Simulation summary

compound, symmetry, case, measured, theory, result
Ca12RuV7O32, P1, -, -, r2SCAN, volume per atom 12.7 Å³ per atom
tetragonal CuZn₂AlS₄, #121, -, -, r2SCAN, ε∞ (r2SCAN) 5.65
monoclinic CsCuHfTe₃, #11, -, -, HSE06, calculated bandgap energy 0.62 eV
RbCrF4, C2/c, -, -, r2SCAN+U, max. atomic moment 2.37 μ_B; μ_0M_s 0.00 T; ferromagnetic stabilization energy relative to the lowest competing magnetic order -7 meV per magnetic atom
AgBiI4, Imma, -, "AgBiI4 (rudorffite, hexagonal setting, R-3m): band gap 1.72 eV (powder, UV-vis diffuse reflectance)", HSE06, calculated bandgap energy 1.84 eV
tetragonal Be₇CdSn₈Sb₁₆, #82, -, -, HSEsol, ρ 5.71 g/cm³; E_compound − E_competing phases 11 meV per atom
Cu2ZnGeTe4, I-4, interstitial Li, -, "the study of a defect (r2SCAN, against HSE06's band edges)", "defect formation energy at mid-gap under the most favorable growth conditions 0.74 eV; ΔEf of the interstitial (EF at mid-gap, μ of the pure element) -0.99 eV"
monoclinic TlAsO₂, #9, -, -, r2SCAN, volume per atom 19.5 Å³ per atom
(211)-oriented tetragonal Ca₄As₂S surface, #122, -, -, r2SCAN, surface formation energy 0.79 J/m2
hexagonal KPt₃Si, #191, -, -, r2SCAN, ρ 11.83 g/cm³; E_compound − E_competing phases 45 meV per atom; cohesive energy 5.06 eV atom⁻¹; electronic density of states at the Fermi level N(EF) 0.26 per eV per atom
tetragonal ScMoGe, #139, -, -, r2SCAN, formation energy per atom -0.57 eV atom⁻¹
(131̄)-oriented monoclinic Sc₁₁GaAl₁₂N₂₄ surface, #6, -, -, r2SCAN, surface formation energy 1.75 J/m2
monoclinic LiAg₃Pt₂O₆, #12, "neutral vacant O site (Va_{O}), O-rich limit", -, HSE06, energy of formation 2.54 eV
(112̄6)-oriented rhombohedral ScAsO₃ surface, #161, -, -, r2SCAN, surface formation energy 0.22 J/m2
Ba2ZnGe2OS6, P-421m, -, "density 3.85 g/cm³ (tetragonal, calculated from X-ray cell)", r2SCAN, ρ 3.82 g/cm³; E_compound − E_competing phases -19 meV per atom; cohesive energy 4.29 eV atom⁻¹
ScZr4N5, Immm, -, -, r2SCAN, magnetization M 0.00 μB/atom